Q: What does a fit to the RPA's screening (on r2SCAN's bands) give for rock-salt CsF?
A: The reciprocal screening length is 1.32 Å⁻¹.

Task: estimate the r²SCAN result for K3Cu2O4 (Cmcm).
Answer: spin polarisation of the current along its most favourable direction 0.0 %, max. AM spin splitting 0.00 eV, mean altermagnetic band splitting 0.000 eV and energy of the lowest non-altermagnetic order relative to the lowest altermagnetic order -2.1 meV per magnetic atom

Q: What does r2SCANh give for rhombohedral Li3 N3 O1 (R3m, #160)?
A: The total magnetic moment per atom is 0.00 μB per atom.

When Ni3 S2 (R32) is measured, the band gap is 0 eV (a metal, no gap).
Task: estimate the r²SCAN result for monoclinic Ni3 S2 (P21/m, #11).
Answer: computed electronic band gap 0.00 eV

Experimentally, Ag1 Hg1 I1 S1 (low-temperature orthorhombic) has a density of 6.68 g/cm³ (X-ray density).
Q: What does HSE06+D3 give for orthorhombic Ag1 Hg1 I1 S1 (Pmma, #51)?
A: The computed smallest direct band-gap energy E_g,dir is 2.45 eV, the ρ_calc is 6.92 g/cm³ and the energy above the lowest-energy combination of other phases is 1 meV atom⁻¹.

Q: What does r²SCAN give for tetragonal Ge3 Ta4 W1 (I4/mcm, #140)?
A: The ΔH_f is -0.30 eV atom⁻¹.

Q: What does PBEsol, harmonic give for monoclinic H1 La1 O2 (P21, #4)?
A: The minimum PBEsol ω_opt at Γ (< 0 if imaginary) is 122 cm-1, the GGA-PBEsol frequency of the top Gamma-point phonon excluding the LO shift is 3294 cm-1, the lowest phonon frequency at cell-doubling q-points (PBEsol, negative if imaginary) is 46 cm-1, the most negative phonon frequency (PBEsol, 0 if no imaginary modes) is 0 cm-1, the maximum phonon frequency (PBEsol) is 3320 cm-1 and the average phonon frequency (PBEsol) is 604 cm-1.

In experiments on F3 Sc1 (Pm-3m), the density is 2.53 g/cm³ (293 K) and the cohesive energy is 5.86 eV per atom (heats of formation).
Q: What does PBE give for cubic F3 Sc1 (Pm-3m, #221)?
A: The ρ_calc is 2.52 g/cm³, the energy above the lowest-energy combination of other phases is -3966 meV atom⁻¹ and the cohesive energy is 5.87 eV atom⁻¹.

Q: What does HSE06 give for triclinic Fe1 Na1 O5 P1 (P1, #1)?
A: The atomic volume is 12.6 Å^3/atom.

Q: What does r²SCAN give for tetragonal B2 Mn1 O4 (I-4, #82)?
A: The ρ_calc is 3.83 g/cm³ and the cohesive energy is 6.24 eV atom⁻¹.

Task: estimate the r²SCAN result for hexagonal Fe1 Li5 N2 (P6/mmm, #191).
Answer: atomic volume 11.0 Å^3/atom

Q: What does r²SCAN give for CoGa2Se4 (I-4)?
A: The largest site-resolved magnetic moment is 2.36 μ_B, the spontaneous magnetization is 0.00 T and the min(E_non-FM) − E_FM is -14 meV per magnetic atom.

Task: estimate the HSE06 result for SrMgO2 (P4/nmm).
Answer: computed electronic band gap 4.78 eV

Task: estimate the HSE06 result for YPaSe4 (P2/c).
Answer: computed smallest direct band-gap energy E_g,dir 2.28 eV

Q: What does r²SCAN give for tetragonal B2 Cr1 Ga1 W4 (I4/mcm, #140)?
A: The bulk modulus K is 290 GPa.

Q: What does r²SCAN give for Na2MgThO4 (P2/m)?
A: The atomic volume is 13.6 Å^3/atom.